Computed values

DFT-r2SCAN run on tetragonal intermetallic PdPb2 (I4/mcm, No. 140) finished: theoretical bandgap = 0.00 eV; vs measured: band gap 0 eV (C16, a metal, no gap)
DFT-HSE06 run on tetragonal CuGa3As2Te2 (P-4m2, No. 115) finished: theoretical bandgap = 0.93 eV
G0W0 with spin-orbit coupling run on Na2WO4 (Fd-3m) finished: theoretical bandgap = 7.90 eV
DFT-HSE06 run on tetragonal intermetallic RuGa3 (P4_2/mnm, No. 136) finished: theoretical bandgap = 0.80 eV
DFT-r2SCAN run on In2Ir2O7 (Fd-3m) finished: theoretical bandgap = 0.00 eV
DFT-HSE06 run on Sc4In2O9 (P-3c1) finished: theoretical bandgap = 5.40 eV
DFT-r2SCAN run on tetragonal CeNi2Si3 (cerium nickel silicide) (I4/mmm, No. 139) finished: theoretical bandgap = 0.00 eV
PBE0 run on tetragonal Ba7Pb(O2)8 (I4mm, No. 107) finished: theoretical bandgap = 4.82 eV
r²SCAN+rVV10 run on tetragonal Ba3TiO5 (barium titanium oxide) (I4/mcm, No. 140) finished: theoretical bandgap = 3.11 eV
DFT-r2SCAN run on La2RhAl4Si2 (I4/mmm) finished: theoretical bandgap = 0.00 eV
DFT-HSE06 run on HfTe4 (P4/mcc) finished: theoretical bandgap = 0.00 eV
DFT-HSE06 run on monoclinic Lu7Y8ScO16(O2)8 (Cm, No. 8) finished: theoretical bandgap = 5.78 eV
r²SCAN+rVV10 run on monoclinic CsSH (P2_1/m, No. 11) finished: theoretical bandgap = 3.64 eV
DFT-HSE06 run on orthorhombic ordered Mg0.5Hg0.5Se (Pmn2_1, No. 31) finished: theoretical bandgap = 1.29 eV
DD-r²SCANH with spin-orbit coupling run on Rb2SeCl4 (P4/mmm) finished: theoretical bandgap = 4.71 eV
DFT-HSE06 run on orthorhombic C2N2 (Pbca, No. 61) finished: theoretical bandgap = 6.23 eV
r²SCAN+rVV10 run on orthorhombic SrPbO2 (strontium lead oxide) (Pmmn, No. 59) finished: theoretical bandgap = 1.48 eV
DFT-HSE06 run on tetragonal Mg2TiO4 finished: theoretical bandgap = 5.23 eV
DD-r²SCANH with spin-orbit coupling run on monoclinic Sr2SiO4 finished: theoretical bandgap = 8.18 eV
DFT-r2SCAN run on AlB2-type TiB2 (P6/mmm, No. 191), nonmagnetic calculation finished: theoretical bandgap = 0.00 eV; vs measured: TiB2 (P6/mmm): band gap 0 eV (a metal, no gap)
G0W0 with spin-orbit coupling run on wurtz-stannite Li2CdSiS4 finished: theoretical bandgap = 4.57 eV; vs measured: band gap 3.76 eV
DD-r²SCANH with spin-orbit coupling run on Tl3SbO4 (P63) finished: theoretical bandgap = 3.52 eV
r²SCAN+rVV10 run on orthorhombic NaCo2Si3 (sodium cobalt silicide) (Cmcm, No. 63) finished: theoretical bandgap = 0.00 eV
DFT-HSE06 run on monoclinic La2MgGeO6 (P2_1/c, No. 14) finished: theoretical bandgap = 5.92 eV
DFT-r2SCAN run on rhombohedral HfNb2C2 (hafnium niobium carbide) (R3m, No. 160) finished: theoretical bandgap = 0.00 eV
DFT-HSE06 run on triclinic Y6Bi17RhO36 (yttrium bismuth rhodium oxide) (P1, No. 1) finished: theoretical bandgap = 2.34 eV
DFT-r2SCAN run on Ta4MoSb4 (I4/m) finished: theoretical bandgap = 0.00 eV
DD-RSH-CAM with spin-orbit coupling run on rhombohedral ZnScGaO4 (zinc scandium gallium oxide) (R3m, No. 160) finished: theoretical bandgap = 5.64 eV
DFT-r2SCAN run on cubic intermetallic TbCu2In (Fm-3m, No. 225) (remark: 4f levels left out) finished: theoretical bandgap = 0.00 eV
an optimally tuned hybrid with spin-orbit coupling run on monoclinic Cs3GaO3 (cesium gallium oxide) (P2_1/c, No. 14) finished: theoretical bandgap = 5.04 eV
GW (G0W0 from r²SCAN) run on rhombohedral Bi2Te3 (bismuth telluride) (R-3m, No. 166), start: r²SCAN finished: theoretical bandgap = 0.65 eV; vs measured: band gap 0.13 eV (tetradymite-type, 300 K)
DFT-r2SCAN run on monoclinic intermetallic Nd2NiRu (P2_1/m, No. 11) (remark: 4f levels left out) finished: theoretical bandgap = 0.00 eV